First-principles data

Formula  Symmetry  Case  Theory  Remark  Result  measured
SnSi$_2$GeO$_8$  C2  +1.2% axial strain in the [010] direction  PET-OMat-S (machine-learned potential)  -  total energy per atom referenced to zero strain 0.214 meV per atom; uniaxial tensile stress (negative in compression) 0.373 GPa  -
Fe  I4/mmm  -  EAM (force field)  doubtful  atomic volume 12.2 Å^3/atom  Fe (Im-3m): volume 11.77 Å³/atom (300 K, diffraction)